Calculated properties

- orthorhombic PdTi martensite: PET-MAD-S 1.6 (machine-learned potential) average volume per atom 15.4 Å^3/atom; vs experiment: PdTi (Pm-3m): volume 16.08 Å³/atom (diffraction)
- ScMn2O4 (Imma): PBE+U average volume per atom 12.2 Å^3/atom
- orthorhombic Co3P3Ti2Zr (Ima2): PBE average volume per atom 12.9 Å^3/atom
- KSc2CuO4 (C2/m), at 2 GPa: PET-MAD-S 1.6 (machine-learned potential) average volume per atom 13.3 Å^3/atom
- monoclinic MoN4W2Zr (P2/m), ε_[100] = +1.6%, uniaxial: SevenNet-0 (machine-learned potential) average volume per atom 10.7 Å^3/atom
- tetragonal Al2Bi3O9Ti (P4/mmm): PBEsol average volume per atom 11.2 Å^3/atom
- monoclinic ordered Ge1.5Si1.5N4 (Pm), -0.8% equibiaxial strain in (001): PET-OMAD-S (machine-learned potential) average volume per atom 11.3 Å^3/atom
- hexagonal ClLi (P63mc): PBE+D3 average volume per atom 20.1 Å^3/atom; vs experiment: ClLi (Fm-3m): volume 17.00 Å³/atom (diffraction)